First-principles data

Crystal  Space group  Case  Theory  Remark  Result  experiment
ordered GaP₀.₂₅As₀.₇₅  P4̄m2, No. 115  -  PET-OMat-S (machine-learned potential)  -  mean lattice thermal conductivity at 300 K 25.40 W/(m K); lattice thermal conductivity across the c axis at 300 K 27.32 W/(m K); lattice thermal conductivity along the c axis at 300 K 21.57 W/(m K); mean lattice thermal conductivity at 300 K with a single isotope of each element 25.85 W/(m K)  -
PdAu2Zn  I-4m2  on the lattice of NiAu2Zn  DFT (PBEsol)  -  lowest optical phonon at the zone centre (negative if imaginary) 117.2 cm⁻¹  -
YScSb (yttrium scandium antimonide)  P4/nmm, No. 129  -  hybrid DFT (HSE06)  -  volume 25.4 Å³/atom  -
MgZr₂N (magnesium zirconium nitride)  C2/m, No. 12  -  DFT (LDA)  -  density of states within about 0.4 eV of the Fermi level 0.605 states/eV per atom  -
CaPb2SnTe4  P4/mmm  -  hybrid DFT (HSE06)  -  lowest optical phonon at the zone centre (negative if imaginary) -40.48 cm⁻¹  -
TaNbCN  P6̄m2, No. 187  -  optB88-vdW  -  theoretical band gap 0.00 eV  -
YbHgSn intermetallic  P6₃mc, No. 186  -2% (0001) biaxial strain  hybrid DFT (HSE06)  -  theoretical band gap 0.00 eV  -
CaLa₂CoNi intermetallic  Pm, No. 6  -  MACE-MPA-0 (machine-learned potential)  -  highest zone-centre vibration of the computed cell 152.9 cm⁻¹; energy of mixing from CaLa2Ni2 and CaLa2Co2 in the Cmmm structure 6.171 meV/atom  -
GaAl₂P₃ (gallium aluminum phosphide)  I4̄m2, No. 119  pressure: 2 GPa  DFT (r2SCAN)  -  theoretical smallest direct gap 2.165 eV  -
ordered Sr₂Si₀.₅Ge₀.₅O₄  F222, No. 22  -  BLYP+D3(BJ)  -  theoretical band gap 3.66 eV  -
LaCu₄In intermetallic  F4̄3m, No. 216  -  hybrid DFT (HSE06)  -  formation energy -0.28 eV/atom  -
In6NP4As  R3  +2% biaxial strain in the (0001) plane  r2SCAN0  doubtful  theoretical smallest direct gap 1.161 eV  -
Pd2PtSn  P4/mmm  -  vdW-DF3-opt2  -  density of states within about 0.4 eV of the Fermi level 0.348 states/eV per atom; energy of mixing from Pt3Sn and Pd3Sn in the Pm-3m structure -12.25 meV/atom  -
BaZnIn₃ intermetallic  I4mm, No. 107  -  hybrid DFT (HSE06)  -  formation energy -0.43 eV/atom  -
rhombohedral Al₄C₃  R3̄m, No. 166  ε = -4.5% along [11̄00], all other strain components zero  DFT (r2SCAN)  -  theoretical smallest direct gap 2.281 eV  -
trigonal BaSi₂  -  -0.75% (101̄0) biaxial strain  SOGGA  -  volume 23.7 Å³/atom  unstrained BaSi2 (P-3m1): volume = 25.20 Å³/atom (diffraction)